First-principles data

DFT-PBE gives an orthorhombic Ru$_{2}$Pt(001) slab [Immm] (t$_{film}$ = 12.2 Å) (remark: doubtful: it includes the strain energy of another functional's geometry) a surface energy σ of 3.2 J m⁻².
PBEsol+D3(BJ) gives a nanosheet of rhombohedral cadmium chloride [R$\bar{3}$m] (3-layer slab) an ionisation energy of 7.9 eV.
PET-OMat-S+D3(BJ) (machine-learned potential) gives neutral antisite Se on the Bi sublattice (site 6 of 6) in trigonal Bi$_{3}$TeSe$_{2}$ [P3m1] (36 atoms per supercell, pure elements as reference) a ΔE$_{f}$ of 1.6 eV.
DFT-r2SCAN predicts that Mg replacing Ti (site 2 of 3) in monoclinic Ti$_{4}$Mo$_{4}$C$_{5}$ [Cm] (1 out of 8) has an electronic density of states near the Fermi level (within about 0.4 eV) of 0.500 states/eV per atom.
PET-OMAD-S+D3(BJ) (machine-learned potential) gives the (0001) surface of β-Ge3N4 [P63/m] (7.7 Å film) a surface energy σ of 2.4 J m⁻².
DFT-PBE gives the (101) surface of CaFe2P2 [I4/mmm] (10.7 Å film) (remark: doubtful) a work function of 4.7 eV.
DFT-PBEsol gives rhombohedral dimolybdenum nitride [R$\bar{3}$m] an electronic density of states near the Fermi level (within about 0.2 eV) of 0.566 states/eV per atom and a ⟨v$_{F}$⟩ of 4.118 10⁵ m/s.
DFT-PBE predicts that a zinc blende indium phosphide(110) slab (t$_{film}$ = 6.2 Å) has an ionisation energy of 5.2 eV. In the lab, it shows an ionisation energy of 5.69 eV ((110) face, photothreshold).
PBE+D3(BJ) predicts that a sheet of Hf2SSeTe2 [Pm] (1 layer) has a formation energy per atom of -1.0 eV/atom.
r²SCAN+D3(BJ) gives hexagonal LaGa$_{2}$ [P6/mmm] (remark: doubtful: it includes the strain energy of another functional's geometry) a formation energy per atom of -0.8 eV/atom. When it is measured, the formation enthalpy is -207.6 kJ/mol, or -0.7172 eV/atom (298 K, direct synthesis calorimetry).
PBE+D3(BJ) gives Br replacing S (site 3 of 4) in trigonal Ta$_{2}$CuS$_{4}$ [P3m1] (1 out of 16) (remark: doubtful) an electronic density of states near the Fermi level (within about 0.4 eV) of 0.273 states/eV per atom.
DFT-PBE predicts that a M'-type yttrium tantalate(010) slab (t$_{film}$ = 10.8 Å) has an ionisation energy of 7.5 eV.
SCAN predicts that a rhombohedral PbCdS$_{2}$(10$\bar{1}$0) slab [R$\bar{3}$m] (t$_{film}$ = 5.8 Å) has an ionisation energy of 5.2 eV.
HSE06@PBE gives a trigonal InGaAlAs$_{3}$(11$\bar{2}$0) slab [P3m1] (t$_{film}$ = 4.1 Å) a calculated lowest direct band-gap energy E$_{dir}$ of 2.449 eV.
DFT-PBE gives Sb substituting for S (next to 2 Pt and 1 Ta) in TaPt3S2Se6 [Pm] (1 in 6) (remark: doubtful: it includes the strain energy of another functional's geometry) a substitution energy of 1.0 eV.
DFT-PBEsol predicts that Ga substituting for Al in IrCoAl2 [P4/mmm] (6.25% Ga) has a lattice constant a of 2.923 Å, a cell length c of 5.795 Å, an average nearest-neighbor distance at the 14-coordinate dopant site of 2.698 Å and a relative change in volume per atom of 0.133 %.
SevenNet-l3i5+D3(BJ) (machine-learned potential) gives a neutral O vacancy (next to 1 Al and 1 As) in Al2AsPO8 [P222] (24-atom cell, from the pure elements) a ΔE$_{f}$ of 0.4 eV.
DFT-PBE predicts that the neutral N vacancy (site 6 of 8) in monoclinic Ge$_{3}$Si$_{3}$N$_{8}$ [Pm] (28 atoms per supercell, pure elements as reference) (remark: doubtful) has a ΔE$_{f}$ of 3.2 eV.
DFT-r2SCAN predicts that a trigonal Ti$_{2}$ZrCN$_{2}$(11$\bar{2}$0) slab [P3m1] (t$_{film}$ = 7.7 Å) has a work function of 3.0 eV.
PBE+D3(BJ) gives Sb replacing S (site 2 of 2) in trigonal Hf$_{3}$S$_{2}$Se$_{3}$Te [P3m1] (1 out of 8) a lattice constant a of 3.694 Å, a cell length c of 18.31 Å, an average nearest-neighbor distance at the 3-coordinate dopant site of 2.881 Å and a relative change in volume per atom of 0.473 %.
DFT-PBEsol gives tetragonal NaSbN$_{2}$ [I$\bar{4}$2d] a B$_{0}$ of 66 GPa.
revPBE gives cubic SrSnO3 [Pm-3m] a V/N of 14 Å^3/atom. Measurements on SrSnO3 (Pnma) find a volume of 13.13 Å³/atom (diffraction).
HSE06@PBE predicts that a nanosheet of monoclinic In$_{5}$GaSe$_{4}$S$_{2}$ [Cm] (1 ML) (remark: doubtful) has an ionisation energy of 6.4 eV.
DFT-PBEsol gives the (10-10) surface of cinnabar HgTe [P3121] (14.3 Å film) a surface energy σ of 0.3 J m⁻².